Calculated properties

orthorhombic Cd4S2TeSe [Amm2, orthorhombic] by r²SCAN => average electron effective mass 0.11 m_0
trigonal ordered In0.5Ga0.5Sb [P3m1, trigonal], at 6 GPa by PET-OMAD-S (machine-learned potential) => mean atomic volume 28.3 Å^3/atom
hexagonal NbWS2Se2 [P-6m2, hexagonal], at 1 GPa by r²SCAN => DOS within ~0.2 eV of EF 0.433 states/eV per atom
monoclinic GaTaS2Se2 [P2/m, monoclinic] by PBE+D3(BJ) => ΔHf -0.68 eV atom⁻¹
β-GaS [P63/mmc], +4.5% biaxial strain in the (0001) plane, other dimensions held by LDA (remark: without LO-TO splitting) => maximum zone-center phonon frequency (no LO-TO splitting) 337 cm-1 [experiment: unstrained GaS (β, P63/mmc): highest zone-centre phonon = 360.7 cm⁻¹ (293 K, A1g, Raman-active modes, Raman scattering)]
SrTiO3 [Amm2], -1.5% uniaxial strain along [001] by PBE => lowest zone-center optical phonon frequency (negative if imaginary) -113.3 cm-1, average high-frequency dielectric constant 6.074, n_avg (long-wavelength limit, mean over directions) 2.464 [experiment: unstrained SrTiO3 (Pm-3m): refractive index = 2.4028 (at 600 nm); unstrained SrTiO3 (cubic perovskite, Pm-3m): electronic permittivity = 5.1 (single crystal, ellipsometry)]
orthorhombic lead palladium oxide PbPd2O3 [Cmmm, orthorhombic], at 12 GPa by PBEsol => mean atomic volume 12.6 Å^3/atom
rhombohedral NiCu4Al2 intermetallic [R3m, rhombohedral] by PBEsol (remark: doubtful: it includes the strain energy of another functional's geometry) => ΔHf -0.06 eV atom⁻¹
trigonal ytterbium manganese antimonide YbMn2Sb2 [P-3m1, trigonal], -1% biaxial strain in the (0001) plane by PBEsol (remark: doubtful) => DOS within ~0.2 eV of EF 0.341 states/eV per atom
monoclinic Ir3Te5Se [Cm, monoclinic], +1.6% biaxial strain in the (010) plane, other dimensions held by LAK => calculated band gap 0.00 eV
trigonal Ga5SbAs6 [P3m1, trigonal] by PW91 (remark: doubtful: it includes the strain energy of another functional's geometry) => ΔHf -0.20 eV atom⁻¹
monoclinic PbSi4CGe4 [Cm, monoclinic] by SCAN (remark: doubtful) => DOS within ~0.2 eV of EF 0.061 states/eV per atom
tetragonal lead niobium zirconium oxide Pb2NbZrO6 [P4/mmm, tetragonal] by SevenNet-l3i5 (machine-learned potential) => modulus of rigidity (Hill average) 57.91 GPa, VRH-averaged elastic modulus E 154.2 GPa, C11 226.5 GPa, C12 146.0 GPa, C13 86.04 GPa, C33 280.1 GPa
trigonal iron zinc telluride FeZn5Te6 [P3m1, trigonal] by PET-OMat-S (machine-learned potential) => lowest zone-center optical phonon frequency (negative if imaginary) 22.03 cm-1
rhombohedral CuSbTe2 [R3m, rhombohedral], at 4 GPa by PBE => DOS within ~0.2 eV of EF 0.546 states/eV per atom, ⟨vF⟩ 6.727 10⁵ m/s
tetragonal strontium zirconium ruthenium oxide Sr2ZrRuO6 [P4/mmm, tetragonal] by SevenNet-0 (machine-learned potential) => modulus of rigidity (Hill average) 67.79 GPa, VRH-averaged elastic modulus E 176.8 GPa, C11 273.2 GPa, C12 88.80 GPa, C13 90.66 GPa, C33 267.2 GPa
quartz-type AlAsO4 by PBE+D3(BJ) (remark: doubtful) => directional harmonic mean hole mass ⟨1/mh*⟩⁻¹ 3.844 m_0
tetragonal ZrZn3 intermetallic [I4/mmm, tetragonal] by PBE => DOS within ~0.2 eV of EF 0.361 states/eV per atom
trigonal ordered MoS0.5Se1.5 [P3m1, trigonal], +3% biaxial strain in the (0001) plane by GW (G0W0@PBE) (remark: doubtful: the result may have an error that comes from the set-up or the analysis) => calculated band gap 1.03 eV
tetragonal Ag3Au5 intermetallic [I4/mmm, tetragonal], -1% biaxial strain in the (110) plane by EAM (force field) => elastic strain energy 1.011 meV atom⁻¹, average in-plane stress (tensile positive) -0.997 GPa
tetragonal gallium aluminum arsenide GaAl2As3 [I-4m2, tetragonal] by PET-OMat-S (machine-learned potential) => modulus of rigidity (Hill average) 39.66 GPa, VRH-averaged elastic modulus E 98.68 GPa
Au2Cu [P-3m1], +0.75% biaxial strain in the (0001) plane by PBE (remark: doubtful) => average in-plane stress (tensile positive) 1.344 GPa
C, nanosheet, -1% uniaxial strain in its plane, at right angles to a shortest lattice vector by GFN1-xTB (tight binding) => lowest zone-center optical phonon frequency (negative if imaginary) 762.9 cm-1
tetragonal ordered Zr0.5Ti0.5O2 [I-4m2, tetragonal], +1% biaxial strain in the (001) plane by LDA => average electron effective mass 0.68 m_0